Calculated properties

- ordered Ge₀.₁₂₅Si₀.₈₇₅ (P4̄m2, No. 115), neutral germanium on the silicon site (GeSi) (site 2 of 4), biaxially strained by -3% in the (001) plane, cell of 32 atoms: PBE0@PBE computed widest band gap in the vicinity of the Fermi level 1.383 eV, computed gap between the highest occupied and lowest unoccupied levels 1.383 eV
- YSc2InN4 (P2/m): LDA (VWN) computed widest band gap in the vicinity of the Fermi level 0.695 eV, computed gap between the highest occupied and lowest unoccupied levels 0.695 eV
- Bi₃SbTe₆, neutral tellurium-site vacancy (VTe) (site 5 of 6) in a sheet, 20-atom supercell: PBE0@PBE computed widest band gap in the vicinity of the Fermi level 1.165 eV, computed gap between the highest occupied and lowest unoccupied levels 1.165 eV
- antimony sulfoiodide (SbSI) (Pnma, No. 62): HSE06@PBE computed widest band gap in the vicinity of the Fermi level 2.283 eV, computed gap between the highest occupied and lowest unoccupied levels 2.283 eV [observed: band gap 1.88 eV]
- Mo₄S₃Se₄Te (Pm, No. 6), neutral molybdenum-site vacancy (VMo) (next to 3 S, 2 Se and 1 Te), 24-atom supercell: GLLB-SC computed widest band gap in the vicinity of the Fermi level 0.508 eV, computed gap between the highest occupied and lowest unoccupied levels 0.508 eV
- TeSO₆ (R3̄, No. 148), tellurium-site vanadium, site fraction 1/4: LDA computed widest band gap in the vicinity of the Fermi level 1.328 eV, computed gap between the highest occupied and lowest unoccupied levels 0.000 eV
- Si5Ge3 (P-43m), Sb substituting for Si (next to 4 Si), 1 in 40: r2SCAN computed widest band gap in the vicinity of the Fermi level 0.752 eV, computed gap between the highest occupied and lowest unoccupied levels 0.000 eV
- wurtzite AlAs (P63mc): PBE0@PBE computed widest band gap in the vicinity of the Fermi level 3.123 eV, computed gap between the highest occupied and lowest unoccupied levels 3.123 eV [observed: AlAs (F-43m): band gap 2.16 eV]